Zr2NbHfSi4 (space group Pm) was studied in PBEsol, where its theoretical band gap equals 0.00 eV.
Within PBE, Co4Ga4Tm3 (space group Immm, No. 71) is found to have a lattice constant a of 4.182 Å, a lattice constant b of 6.429 Å and a lattice constant c of 13.57 Å.
CrNSiTi (space group R3m, No. 160) (+2% (0001) biaxial strain) was studied in MACE-MPA-0 (machine-learned potential), where its energy relative to the unstrained cell equals 6.345 meV/atom and its mean in-plane stress, positive in tension equals 4.359 GPa.
Hg3S2Se (space group I-4m2) (on the lattice of Cd3S2Se) was studied in PBEsol, where its mean distance to the nearest neighbour equals 2.549 Å and its mean distance from the Hg site to its 4 nearest neighbours equals 2.564 Å.
SrNbO3 (space group I4/mcm) (at 5 GPa) was studied in RPBE (remark: doubtful: it includes the strain energy of another functional's geometry), where its enthalpy relative to the Pm-3m structure equals -2.95 meV/atom.
Within PBE+U, Fe3CoP4O16 (space group Pm) is found to have a lattice constant a of 4.871 Å, a lattice constant b of 5.915 Å, a lattice constant c of 9.899 Å and a β of the conventional cell of 90.60 °.
Within PBE, In5P4As (space group I-4m2) (-1.5% biaxial strain in the (001) plane) (remark: doubtful: the gap is so narrow that the bands may be inverted) is found to have a mean electron effective mass of 0.02 m_e.
Ba2NbO6Ti (space group P4/mmm, No. 123) (-2% (001) biaxial strain) was studied in PBE (remark: doubtful), where its shortest distance from Nb to its first shell of neighbours equals 1.997 Å and its longest distance from Nb to its first shell of neighbours equals 2.060 Å.
LuPb2TaO6 (space group R3) was studied in LDA, where its mean electron effective mass equals 1.05 m_e.
Mo3VS4Se4 (space group P3m1) (+1% biaxial strain in the (0001) plane, other dimensions held) was studied in PBE+D3(BJ), where its density of states within about 0.4 eV of the Fermi level equals 0.142 states/eV per atom, its spin polarisation near the Fermi level equals -21.48 %, its largest spin moment on one atom equals 0.789 μB, its energy relative to the unstrained cell equals 2.632 meV/atom and its mean in-plane stress, positive in tension equals 2.328 GPa.
Ru2Ni2CuAl5 (space group P2/m) was studied in PBEsol, where its volume equals 12.5 Å³/atom.
Within MACE-MPA-0 (machine-learned potential), AlCu2GaO4 (space group C2/m, No. 12) is found to have a lowest optical phonon at the zone centre (negative if imaginary) of 103.4 cm⁻¹.
Within MACE-MPA-0 (machine-learned potential), Mo2TaW2 (space group I4/mmm, No. 139) is found to have a formation energy of -0.08 eV/atom.
Within EAM (force field), CoPdPt (space group P3m1, No. 156) is found to have a bulk modulus of 239 GPa.
SeMoO6 (space group Cmmm) was studied in PET-MAD-S 1.6 (machine-learned potential), where its volume equals 13.2 Å³/atom.
Al5Rh2 (space group P6_3/mmc, No. 194) (+1.5% (10-10) biaxial strain) was studied in PBEsol, where its lattice constant c equals 7.947 Å, its density equals 5.274 g/cm³, its mean distance to the nearest neighbour equals 2.468 Å, its shortest distance from Al to its first shell of neighbours equals 2.440 Å, its longest distance from Al to its first shell of neighbours equals 3.122 Å and its strain normal to the (10-10) plane equals -1.022 %. Measurements on unstrained Al5Rh2 (D8_11, P63/mmc) find a = 7.893, c = 7.854 Å.
ZrSiO4 (space group F-43m) was studied in r2SCAN, where its bulk modulus equals 110 GPa. Measurements on ZrSiO4 (zircon, I41/amd) find a bulk modulus of 224.9 GPa (single crystal, 300 K, single-crystal X-ray diffraction in diamond-anvil cell).
Within PBEsol, a nanosheet of HfMoS6Ti (cell parameters taken from HfSnMoS6) is found to have a work function of 5.84 eV.
Within AM05, CsCl-type HgMn is found to have a volume of 16.2 Å³/atom. When it is measured, the volume is 18.21 Å³/atom (diffraction).
Within SevenNet-l3i5 (machine-learned potential), TiCoIrAl (space group Pmmm) (+2% biaxial strain in the (010) plane) is found to have a volume of 13.7 Å³/atom.
Within PBE, AsIn2N (space group Pmn2_1, No. 31) (+3.6% (001) biaxial strain) (remark: without LO-TO splitting) is found to have a highest zone-center phonon frequency of 447 cm-1.
Within PBEsol, Al2GaSb3 (space group P3m1, No. 156) is found to have a density of 4.652 g/cm³, a mean distance to the nearest neighbour of 2.659 Å, a lattice constant a of 4.350 Å, a lattice constant c of 10.65 Å and a mean distance from the Sb site to its 4 nearest neighbours of 2.663 Å.
LaSc4InN6 (space group C2/m) was studied in PBEsol, where its theoretical band gap equals 0.84 eV.
CaFeO6Si2 hedenbergite (non-spin-polarized) was studied in r2SCAN (remark: doubtful: it includes the strain energy of another functional's geometry), where its energy relative to the ferromagnetic start equals 1255 meV per Fe atom.